Simulation summary

TaNb2N3 (space group P-3m1, #164) | LDA (VWN) | D(E) averaged from about 0.2 eV below to about 0.2 eV above EF: 0.457 states/eV per atom
B-ditantalum pentoxide (space group C2/c, #15) | r²SCAN | a-axis length: 12.85 Å | cell length b: 4.873 Å | c lattice constant: 5.542 Å | mass density: 8.714 g/cm^3 | avg. NN distance rNN: 1.896 Å | β (conventional cell): 103.8 ° [lab value: a = 12.785, b = 4.854, c = 5.528 Å (X-ray powder diffraction, on the paper's own axes); Ta2O5 (α, tetragonal): density 8.37 g/cm³]
tetragonal chromium monoboride (space group I41/amd, #141), shear strain of +4.5% between the [110] and [001] directions | r²SCAN | D(E) averaged from about 0.2 eV below to about 0.2 eV above EF: 0.505 states/eV per atom | E(ε) − E(0): 12.52 meV atom⁻¹ | stress in shear: 10.82 GPa
Mg2Zn5STe6 (space group R3m) | SevenNet-0+D3(BJ) (machine-learned potential) | B0: 46 GPa
Sn2Ge3SSe4 (space group Cm) | PET-OMat-S (machine-learned potential) | lowest Γ-point phonon frequency excluding acoustic modes (imaginary reported as negative): -106.0 cm⁻¹
KO4Cl (space group F-43m, #216) | GGA-PBE | mass density: 2.071 g/cm^3 | avg. NN distance rNN: 1.755 Å | a-axis length: 7.631 Å | average K-site bond length (12 nearest neighbors): 3.201 Å [lab value: density 2.177 g/cm³ (cubic, 613 K, X-ray density, X-ray powder diffraction), a = 7.47 Å (cubic, high-temperature phase above 299.5 C)]
lutetium orthotantalate (space group P2/c, #13), uniaxial strain ε = +0.75% along [100] | MACE-MPA-0 (machine-learned potential) | E(ε) − E(0): 0.365 meV atom⁻¹ | axial stress under uniaxial loading (tensile positive): 1.256 GPa
Ag2H (space group P-3m1, #164) | GGA-PBEsol (remark: without LO-TO splitting) | highest optical phonon frequency at Γ: 453 cm⁻¹